Calculated properties

crystal & space group & system & theory & remark & result & observed \\
\hline
tetragonal Ag2ZnSnS4 (AZTS) & P-42c & - & MACE-MPA-0 (machine-learned potential) & - & bulk modulus B 51 GPa & - \\
rhombohedral Zr2AuGa3 & R-3m & - & mBEEF & doubtful: it includes the strain energy of another functional's geometry & ΔEf -0.7 eV/atom & - \\
tetragonal PtInPb & P4/nmm & - & PET-OMat-S (machine-learned potential) & - & shear modulus (VRH average) 18.85 GPa; VRH Young's modulus 51.94 GPa; C11 96.18 GPa; C12 63.05 GPa; C13 54.80 GPa; C33 101.1 GPa & - \\
trigonal Pt3Ir2Co5 & P3m1 & (0001)-plane biaxial strain: +2.25% & GGA-PBEsol & - & net magnetic moment μ 1.0 μB per atom & - \\
Mn3Cu & Pmmn & -1.5% uniaxial strain along [001] & PBEsol+DMFT & - & calculated bandgap energy 0.0 eV & - \\
V6SnGe & Pm-3 & - & GGA-PBEsol & - & frequency of the lowest Γ-point optical mode (negative values denote imaginary frequencies) 119.6 cm-1 & - \\
rhombohedral WSSe & R3m & - & RPA@r2SCAN & - & relative energy vs. the P3m1 ordering with 13% heteroatomic pairs -6.143 meV atom⁻¹ & - \\
trigonal VZr4S6Se4 & P3m1 & - & r2SCAN+rVV10 & doubtful: it includes the strain energy of another functional's geometry & ΔEf -1.6 eV/atom & - \\
tetragonal LuNiGa5 & P4/mmm & - & r²SCAN & - & DOS near EF (about ±0.2 eV) 0.346 states/eV per atom & - \\
hexagonal AuPb & P6_3/mmc & - & WC & - & DOS near EF (about ±0.2 eV) 0.329 states/eV per atom; Fermi-surface average of vF 11.92 10⁵ m/s & - \\
L21 Co2FeSi & - & under uniaxial strain of -1.5% in the [111] direction & MGGAC & - & net magnetic moment μ 1.5 μB per atom & unstrained Co2FeSi (Fm-3m): saturation moment per atom = 1.468 μB \\
tetragonal Mn2AgAl3 & P4/mmm & under uniaxial strain of -1.5% in the [001] direction & SCAN+rVV10 & - & DOS near EF (about ±0.2 eV) 0.434 states/eV per atom; spin polarisation near the Fermi level -23.54 %; highest spin magnetic moment among all atomic sites 2.569 μB & - \\
cubic Sc6MgZnO2 & Fm-3m & (110)-plane biaxial strain: +0.8% & r2SCAN+D3(BJ) & - & V/N 17 Å^3/atom & - \\
trigonal ScAgSe2 & P3m1 & - & SevenNet-l3i5+D3(BJ) (machine-learned potential) & - & ΔEf -1.1 eV/atom & - \\
triclinic Sn6H16O4P2 & P-1 & - & HSE06+D3(BJ) & - & electron effective mass m* 0.56 m₀ & - \\
monoclinic barium bismuth oxide & C2/m & 12 GPa & HISS & - & calculated bandgap energy 1.6 eV & - \\
orthorhombic SrCaPd2O6 & Amm2 & - & LDA & - & mh* (harmonic average over directions) 2.132 m₀ & - \\
orthorhombic HoSCl & Pmmn & 2 GPa & rev-vdW-DF2+SOC & - & net magnetic moment μ 1.3 μB per atom & - \\
trigonal Ni8AuCoSn2 & P3m1 & - & LDA & doubtful: it includes the strain energy of another functional's geometry & ΔEf 0.0 eV/atom & - \\
LaYSbP & R3m & - & WC & doubtful: it includes the strain energy of another functional's geometry & ΔEf -1.4 eV/atom & - \\
tetragonal HfNbN & P4/nmm & - & mBEEF & - & ΔEf -1.2 eV/atom & - \\
tetragonal KRb3Li4Te4 & I4mm & (001)-plane biaxial strain: -0.5% & r²SCAN & doubtful & mh* (harmonic average over directions) 0.844 m₀ & - \\
trigonal Ni5Cu7 & P3m1 & (0001)-plane biaxial strain: +1.2% & GGA-PBEsol & - & DOS near EF (about ±0.4 eV) 0.957 states/eV per atom; spin polarisation near the Fermi level -34.28 %; highest spin magnetic moment among all atomic sites 0.456 μB; energy relative to the unstrained structure 3.477 meV atom⁻¹; average in-plane stress (tensile positive) 4.319 GPa & - \\
tetragonal WOBr4 (tungsten tetrabromide oxide) & I4 & - & LDA & doubtful & electron effective mass m* 0.57 m₀ & - \\